AuInS2 in P42/m, no. 84 by hybrid DFT (HSE06) (remark: doubtful: two programs disagree under PBEsol) => unit cell dimension a 6.330 Å
FeB-type MnB in Pnma, -0.75% biaxial strain in the (010) plane by DFT (r2SCAN) => unit cell dimension a 5.446 Å, b-axis length 2.969 Å, unit cell dimension c 4.078 Å, crystal density 6.622 g/cm³, average nearest-neighbour interatomic distance 1.977 Å, shortest B–neighbor distance in the first coordination shell 1.801 Å [experimental value: MnB (Pnma): a = 5.58, b = 2.98, c = 4.15 Å (room-temperature XRD, on the paper's own axes); unstrained MnB (Pnma): density = 6.2 g/cm³ (288 K)]
Al3GaN3P in Pm by DFT (r2SCAN) => unit cell dimension a 5.363 Å, b-axis length 3.297 Å, unit cell dimension c 5.738 Å, crystal density 3.661 g/cm³, average nearest-neighbour interatomic distance 1.957 Å
CaCu5-type YCo5, +0.5% uniaxial strain along [11-20] by DFT-PBEsol => unit cell dimension a 4.836 Å, unit cell dimension c 3.892 Å, crystal density 8.052 g/cm³, average nearest-neighbour interatomic distance 2.460 Å, shortest Co–neighbor distance in the first coordination shell 2.390 Å, maximum first-shell bond length around cobalt 2.431 Å [experimental value: unstrained YCo5 (CaCu5 type, P6/mmm): a = 4.928, c = 3.992 Å, density = 7.58 g/cm³]